DFT results

CsRbTe [#216]; HSE06; formation energy -1.1 eV per atom
CaGe [#63], (001) in-plane biaxial strain of +3%; MACE-MPA-0 (machine-learned potential); volume 26 Å³ per atom
Cs4Na4Po3Te [I4mm]; SCAN+rVV10; hole mass (harmonic mean over directions) 0.859 m_e
ClISr [#62]; evGW0@PBEsol; calculated band gap 5.5 eV
HfK2O6Ta [#225]; r2SCAN (remark: doubtful); electron-phonon coupling constant λ 0.124; electrons' mean free path at 300 K 6.449 nm
Al3N2P [#44], (001) in-plane biaxial strain of -0.8%; HSE06; calculated band gap 0.4 eV
Cu2GaZn4 [#139]; r2SCAN; formation energy 0.0 eV per atom
Au3Zr2 [#129]; PBEsol; bulk modulus 158 GPa
AsBi2Ca4Cd2Sb [#8]; r2SCAN+SOC (remark: doubtful: it includes the strain energy of another functional's geometry); formation energy -0.9 eV per atom
CuS2Y [#8]; r2SCAN; volume 20 Å³ per atom [experiment: CuS2Y (Pnma): volume = 21.06 Å³/atom (diffraction)]
Ti2RuZn [P4/mmm], +2% uniaxial strain along [001]; HSE06 (remark: without LO-TO splitting); highest zone-center phonon frequency 310 cm⁻¹
Cs2CaCdBr6 [Fm-3m]; Hartree-Fock; calculated smallest direct gap 11.16 eV
InNi2Sn [#123]; LDA; formation energy -0.1 eV per atom
Mg2ZrS2O2 [Cm]; WC (remark: doubtful: it includes the strain energy of another functional's geometry); energy of mixing from Mg2ZrO4 and Mg2ZrS4 in the C2/m structure 75.54 meV/atom
AsNO [#145]; r2SCAN+D3(BJ); mean electronic relative permittivity 4.137; long-wavelength refractive index (mean over directions) 2.034; birefringence (extraordinary less ordinary index) 0.063
Al4S2Se3Te [#1]; SCAN+rVV10; mean electron effective mass 0.38 electron masses